DFT results

fluorite-type H₂Sc (space group Fm3̄m) by LDA -> density of states within about 0.2 eV of the Fermi level 0.246 states/eV per atom, mean Fermi velocity 5.419 10⁵ m/s
tetragonal NbO₄Zr (space group P4̄m2), (001) biaxial strain, ε∥ = +1.5%, ε⊥ = 0 by PBEsol (remark: doubtful: the average over energy may be far from the value at the Fermi level itself, and can even change the other way) -> density of states within about 0.2 eV of the Fermi level 0.636 states/eV per atom
Pb2ZrNbO6 (space group R3m) by LAK -> density of states within about 0.2 eV of the Fermi level 0.405 states/eV per atom
monoclinic ordered TiGe₀.₅Si₁.₅ (space group C2), under +1.5% shear between [100] and [010] by PBE -> density of states within about 0.2 eV of the Fermi level 0.377 states/eV per atom, energy relative to the unstrained cell 1.103 meV/atom, shear stress 1.595 GPa
rhombohedral ordered Sn₀.₅Ge₀.₅ (space group R3̄m), -1.5% isotropic strain within the (112̄0) plane by r2SCAN -> density of states within about 0.2 eV of the Fermi level 0.134 states/eV per atom, energy relative to the unstrained cell 4.574 meV/atom, mean in-plane stress, positive in tension -1.569 GPa
AuCu3-type Ga₃Sc by revPBE -> density of states within about 0.2 eV of the Fermi level 0.465 states/eV per atom, mean Fermi velocity 5.945 10⁵ m/s
hexagonal As₄CdGeP₂ (space group P6̄m2), at 3 GPa by revPBE (remark: doubtful) -> density of states within about 0.2 eV of the Fermi level 0.316 states/eV per atom
rock-salt ThC (space group Fm-3m) by MS2 -> density of states within about 0.2 eV of the Fermi level 0.472 states/eV per atom, mean Fermi velocity 4.332 10⁵ m/s
orthorhombic NiSi (space group Pnma), under +3% shear between [010] and [100] by optB88-vdW -> density of states within about 0.2 eV of the Fermi level 0.264 states/eV per atom
VSn2S6 (space group P-3m1) by rev-vdW-DF2 (remark: doubtful: the average over energy may be far from the value at the Fermi level itself, and can even change the other way) -> density of states within about 0.2 eV of the Fermi level 0.329 states/eV per atom
tetragonal HfMoS₅ (space group I4mm), at 2 GPa by PBE -> density of states within about 0.2 eV of the Fermi level 0.521 states/eV per atom
trigonal HfS₂SnTe₂ (space group P3m1), -0.5% isotropic strain within the (0001) plane by optB88-vdW -> density of states within about 0.2 eV of the Fermi level 0.279 states/eV per atom
WTiS3Te (space group P3m1) by r2SCAN+D3(BJ) -> density of states within about 0.2 eV of the Fermi level 0.425 states/eV per atom
MnFePt6 (space group P4/mmm), +0.5% uniaxial strain along [110] by PBEsol -> density of states within about 0.2 eV of the Fermi level 0.824 states/eV per atom, spin polarisation near the Fermi level -6.27 %, largest spin moment on one atom 3.719 μB, energy relative to the unstrained cell 0.305 meV/atom, uniaxial stress, positive in tension 1.438 GPa
cubic MgPd (space group Pm3̄m), in the unit cell of MgAg by r2SCAN -> density of states within about 0.2 eV of the Fermi level 0.418 states/eV per atom
orthorhombic Au₂PPbSb (space group Amm2), (001) biaxial strain, ε∥ = +4.5%, ε⊥ = 0 by PBE -> density of states within about 0.2 eV of the Fermi level 0.482 states/eV per atom, energy relative to the unstrained cell 35.33 meV/atom, mean in-plane stress, positive in tension 4.092 GPa
orthorhombic ordered Hf₀.₅Ti₀.₅Si (space group Pmn2₁), +2% [100] uniaxial strain by WC -> density of states within about 0.2 eV of the Fermi level 0.264 states/eV per atom
tetragonal ordered K₀.₂₅Na₀.₇₅In₀.₅Al₀.₅ (space group P4̄m2), +1% [110] uniaxial strain, lateral dimensions fixed by PBEsol -> density of states within about 0.2 eV of the Fermi level 0.203 states/eV per atom, energy relative to the unstrained cell 0.213 meV/atom, uniaxial stress, positive in tension 0.436 GPa
B1 InP by PBEsol+D3 -> density of states within about 0.2 eV of the Fermi level 0.505 states/eV per atom, mean Fermi velocity 7.643 10⁵ m/s
hexagonal Mn₃Sn (space group P6₃/mmc), ferromagnetic (0001) sheets with alternating magnetization by revTPSS -> density of states within about 0.2 eV of the Fermi level 0.602 states/eV per atom, largest spin moment on one atom 2.015 μB, energy relative to the ferromagnetic start -30.54 meV per Mn atom; vs lab value: Mn3Sn (P63/mmc): ordered moment 3 μB (for Mn, by neutron diffraction)
hexagonal NbP₂Ti (space group P6̄m2), at 6 GPa by PBEsol -> density of states within about 0.2 eV of the Fermi level 0.640 states/eV per atom, mean Fermi velocity 3.845 10⁵ m/s
tetragonal Bi₂Cu₄LiP (space group P4/mmm) by PBEsol -> density of states within about 0.2 eV of the Fermi level 0.309 states/eV per atom
rhombohedral Si₂TiV (space group R3̄m) by PBEsol -> density of states within about 0.2 eV of the Fermi level 0.704 states/eV per atom, mean Fermi velocity 2.729 10⁵ m/s
orthorhombic FeGa₄La₂Ni (space group Amm2), +3.6% isotropic strain within the (001) plane by vdW-DF-C09 -> density of states within about 0.2 eV of the Fermi level 0.775 states/eV per atom, spin polarisation near the Fermi level -4.68 %, largest spin moment on one atom 2.089 μB
bcc Fe, (001) biaxial strain, ε∥ = +3%, ε⊥ = 0 by revTPSS -> density of states within about 0.2 eV of the Fermi level 0.997 states/eV per atom, mean Fermi velocity 3.776 10⁵ m/s, spin polarisation near the Fermi level 33.56 %, largest spin moment on one atom 2.250 μB, energy relative to the unstrained cell 28.87 meV/atom, mean in-plane stress, positive in tension 12.66 GPa; vs lab value: unstrained Fe (bcc, Im-3m): ordered moment 2.2 μB (for Fe, 0 K, neutron diffraction)
TiSe2, sheet by rVV10 -> density of states within about 0.2 eV of the Fermi level 0.329 states/eV per atom
monoclinic Al₅Cu₃ (space group Pm), -3.6% isotropic strain within the (001) plane by PBE -> density of states within about 0.2 eV of the Fermi level 0.273 states/eV per atom, energy relative to the unstrained cell 18.24 meV/atom, mean in-plane stress, positive in tension -5.613 GPa
Ni2Al5 (space group R-3m), +1.6% biaxial strain in the (0001) plane, other dimensions held by LDA -> density of states within about 0.2 eV of the Fermi level 0.398 states/eV per atom, energy relative to the unstrained cell 5.367 meV/atom, mean in-plane stress, positive in tension 3.819 GPa
rhombohedral CNNbTi (space group R3m) by PW91 -> density of states within about 0.2 eV of the Fermi level 0.354 states/eV per atom, mean Fermi velocity 6.066 10⁵ m/s
Al3PNSb (space group Imm2), on the lattice of Ga3PNSb by PBE+D4 -> density of states within about 0.2 eV of the Fermi level 0.222 states/eV per atom
orthorhombic NbSi₄Ti₃ (space group Pmmm), +1.5% isotropic strain within the (100) plane by LDA -> density of states within about 0.2 eV of the Fermi level 0.568 states/eV per atom, energy relative to the unstrained cell 4.440 meV/atom, mean in-plane stress, positive in tension 3.256 GPa
hexagonal As₂ScW (space group P6̄m2), at 7.5 GPa by LAK -> density of states within about 0.2 eV of the Fermi level 0.596 states/eV per atom